Calculations on LuPtBi (space group P42/mmc) with GGA-PBEsol yield a density of states within about 0.2 eV of the Fermi level of 0.456 states/eV per atom.

With GGA-PBEsol, we obtain for B3 ZrC a formation energy of -0.24 eV per atom. Experimentally, ZrC (NaCl type, Fm-3m) has a formation enthalpy of -44 kcal/mol (298 K).

Calculations on cubic GaAs with WC yield a calculated band gap of 0.36 eV. In experiments on it, the band gap is 1.42 eV (cubic, direct).

Calculations on RbKTe3 (space group Cmc2_1, No. 36) with MACE-MPA-0 (machine-learned potential) (remark: without LO-TO splitting) yield a highest zone-center phonon frequency of 147 cm⁻¹.

Calculations on B2 LiAu with GGA-PBE yield a density of states within about 0.2 eV of the Fermi level of 0.239 states/eV per atom.

Calculations on tetragonal BaTiO3 (-0.5% uniaxial strain along [001]) with rigid-ion Morse (force field) (remark: doubtful; without LO-TO splitting) yield a highest zone-center phonon frequency of 647 cm⁻¹. As measured, unstrained BaTiO3 (P4mm) has a highest zone-centre phonon of 519 cm⁻¹ (polycrystal, Raman).

Calculations on Pd3Zn3Al2 (space group Pmm2, No. 25) with LAK yield a density of states at the Fermi level of 0.274 states/eV per atom.

Calculations on VTaC2 (space group P4/mmm, No. 123) with r2SCAN meta-GGA yield a formation energy of -0.61 eV per atom.

Calculations on SiC (space group P3m1, No. 156) with revPBE yield a hole mass (harmonic mean over directions) of 0.566 m_e. Measurements on SiC (6H, P63mc) find a hole mass of 1 m_e (p-type, Hall measurements).

With GGA-PBEsol, we obtain for ScInN2 (space group C2/m, No. 12) (+0.75% shear strain between [001] and [010]) a lowest optical phonon at the zone centre (negative if imaginary) of 124.2 cm⁻¹ and a mean electronic relative permittivity of 9.573.

Calculations on GaAlSb2 (space group P-4m2, No. 115) (+3% uniaxial strain along [110], other dimensions held) with GW (G₀W₀@PBE) yield a calculated smallest direct gap of 0.564 eV.

Calculations on NiZnSSe (space group Cm) with GGA-PBE yield a volume of 19.7 Å³ per atom.

Calculations on AgCuHgI4 (space group P222, No. 16) with GGA-PBE yield a lowest optical phonon at the zone centre (negative if imaginary) of 26.19 cm⁻¹.

Calculations on GaAl3O6 (space group Pm, No. 6) (+1.6% biaxial strain in the (001) plane) with GGA-PBEsol yield a calculated smallest direct gap of 3.064 eV. In the lab, GaAl3O6 (alloy, R-3c) shows a band gap of 7.88 eV (film, XPS energy-loss onset).

With GGA-PBE, we obtain for CaPbTe2 (space group P4/mmm) (remark: doubtful) a mean electronic relative permittivity of 15.47.

Calculations on RuNi (space group P4/mmm, No. 123) with MACE-MPA-0 (machine-learned potential) yield a lowest optical phonon at the zone centre (negative if imaginary) of 157.2 cm⁻¹.